{"formula": "ordered Mo0.75W0.25Se2", "sg": "Imm2, orthorhombic", "case": "biaxially strained by +2.4% in the (010) plane", "xc": "GFN1-xTB (tight binding)", "volume [Å³/atom]": 21}
{"formula": "Sn7ZnO8", "sg": "Pmm2, orthorhombic", "case": "biaxially strained by -1.5% in the (001) plane", "xc": "r2SCAN+D3(BJ)", "mean electron mass [m_e]": 0.43}
{"formula": "YInF6", "sg": "P4/mmm, tetragonal", "case": "biaxially strained by +0.75% in the (110) plane", "xc": "DFT (r2SCAN)", "mean electron mass [m_e]": 0.59}
{"formula": "NiRh2", "sg": "I4/mmm", "xc": "DFT (PBEsol)", "resistivity times mean free path, ρλ (in the basal plane) [10⁻¹⁶ Ω m²]": 3.796, "resistivity times mean free path, ρλ (along c) [10⁻¹⁶ Ω m²]": 3.901}
{"formula": "SnBi", "sg": "P63/mmc, hexagonal", "xc": "DFT (r2SCAN)", "calculated band gap [eV]": 0.0}
{"formula": "BiSb (bismuth antimonide)", "sg": "P2/c, monoclinic", "case": "biaxially strained by -1% in the (001) plane", "xc": "AM05", "calculated band gap [eV]": 0.0}
{"formula": "TiC3O8", "sg": "C2", "xc": "DFT (PBEsol)", "remark": "doubtful", "hole mass (harmonic mean over directions) [m_e]": 3.108}
{"formula": "ordered Cd0.25Zn0.75O", "sg": "Amm2, orthorhombic", "xc": "SevenNet-l3i5 (machine-learned potential)", "lowest optical phonon at the zone centre (negative if imaginary) [cm⁻¹]": 39.15}
{"formula": "WMoS2Se2", "case": "sheet", "xc": "Stillinger-Weber (force field)", "remark": "without LO-TO splitting", "top optical phonon [cm-1]": 466}
{"formula": "LiBaTiNbO6", "sg": "F-43m, cubic", "xc": "DFT (PBEsol)", "mean electron mass [m_e]": 0.47}
{"formula": "ZrGe2SiO8", "sg": "Cmmm, orthorhombic", "case": "biaxially strained by -0.8% in the (001) plane", "xc": "rigid-ion Morse (force field)", "volume [Å³/atom]": 10}
{"formula": "CrS2 (chromium disulfide)", "sg": "Fd-3m, cubic", "case": "biaxially strained by -1.5% in the (001) plane", "xc": "DFT (PBEsol)", "density of states within about 0.4 eV of the Fermi level [states/eV per atom]": 0.685, "spin polarisation near the Fermi level [%]": 74.97, "largest spin moment on one atom [μB]": 2.203, "energy relative to the unstrained cell [meV/atom]": 2.493, "mean in-plane stress, positive in tension [GPa]": -1.486}
{"formula": "BaSi2 (barium disilicide)", "sg": "P6/mmm, hexagonal", "case": "+1% [1-100] uniaxial strain, lateral dimensions fixed", "xc": "DFT (PBEsol)", "density of states within about 0.2 eV of the Fermi level [states/eV per atom]": 0.582, "energy relative to the unstrained cell [meV/atom]": 0.702, "uniaxial stress, positive in tension [GPa]": 0.602}
{"formula": "CoCl2", "case": "sheet, +0.5% uniaxial strain in its plane, at right angles to a shortest lattice vector", "xc": "PBE+U", "largest spin moment on one atom [μB]": 2.680, "energy relative to the unstrained cell [meV/atom]": 0.036, "uniaxial stress, positive in tension [N/m]": 0.178}
{"formula": "PtMoSe3Te", "sg": "P3m1, trigonal", "xc": "vdW-DF-cx", "volume [Å³/atom]": 22}
{"formula": "HfTiSSe3", "sg": "P3m1, trigonal", "case": "under uniaxial strain of -0.75% in the [11-20] direction", "xc": "PBE+D3(BJ)", "volume [Å³/atom]": 22}
{"formula": "LaYO3 (lanthanum yttrium oxide)", "sg": "P3m1, trigonal", "case": "at a pressure of 2.5 GPa", "xc": "DFT (PBEsol)", "change in volume [%]": -1.858}
{"formula": "YAlO3 (yttrium orthoaluminate)", "sg": "Pm-3m, cubic", "case": "cell parameters taken from LaAlO3", "xc": "hybrid DFT (HSE06)", "calculated smallest direct gap [eV]": 4.907}
{"formula": "KTl2Bi", "sg": "Fm-3m, cubic", "xc": "SevenNet-0 (machine-learned potential)", "volume [Å³/atom]": 34}
{"formula": "Au3In2", "sg": "P-3m1", "case": "+2% biaxial strain in the (0001) plane, other dimensions held", "xc": "DFT (PBE)", "density of states within about 0.2 eV of the Fermi level [states/eV per atom]": 0.306, "mean in-plane stress, positive in tension [GPa]": 3.164}
{"formula": "WRh3", "sg": "P63/mmc, hexagonal", "case": "biaxially strained by -2% in the (0001) plane", "xc": "SevenNet-l3i5 (machine-learned potential)", "volume [Å³/atom]": 14, "experimental value": "unstrained WRh3 (P63/mmc): volume = 14.00 Å³/atom (diffraction)"}
{"formula": "ordered AlP0.8As0.2", "sg": "Imm2, orthorhombic", "case": "-3% [100] uniaxial strain, lateral dimensions fixed", "xc": "WC", "calculated smallest direct gap [eV]": 1.050}
{"formula": "Ba2ZrRuO6", "sg": "Fm-3m", "xc": "DFT (PBEsol)", "net moment [μB/atom]": 0.2}
{"formula": "MoSnSe4", "sg": "P-6m2, hexagonal", "xc": "DFT (r2SCAN)", "remark": "doubtful: it includes the strain energy of another functional's geometry", "energy of formation [eV/atom]": -0.3}
{"formula": "Cr2O3", "sg": "R-3c", "case": "+1% biaxial strain in the (0001) plane, other dimensions held", "xc": "DFT (PBEsol)", "calculated band gap [eV]": 1.4, "experimental value": "unstrained Cr2O3 (eskolaite, R-3c): band gap = 3.5 eV"}
{"formula": "rock salt cadmium telluride", "xc": "DFT (PBEsol)", "volume [Å³/atom]": 27, "experimental value": "CdTe (F-43m): volume = 34.01 Å³/atom (diffraction)"}
{"formula": "HfLu", "sg": "P-6m2, hexagonal", "xc": "DFT (PBEsol)", "volume [Å³/atom]": 24}
{"formula": "TlSe-type InGaSe2", "sg": "I4/mcm", "xc": "rev-vdW-DF2", "energy of formation [eV/atom]": -0.5}
{"formula": "rutile-type tantalum dioxide", "xc": "MACE-MPA-0 (machine-learned potential)", "energy relative to the I41/a structure [meV/atom]": 18.96}
{"formula": "PbZrO3", "sg": "Amm2", "case": "-1.2% biaxial strain in the (001) plane", "xc": "DFT (PBE)", "calculated band gap [eV]": 2.7}
{"formula": "2H-germanium", "xc": "PET-OMat-S (machine-learned potential)", "lowest optical phonon at the zone centre (negative if imaginary) [cm⁻¹]": 50.34}
{"formula": "NbTi3C4", "sg": "Pmmm, orthorhombic", "case": "biaxially strained by +1.2% in the (001) plane", "xc": "PET-OMAD-S (machine-learned potential)", "volume [Å³/atom]": 10}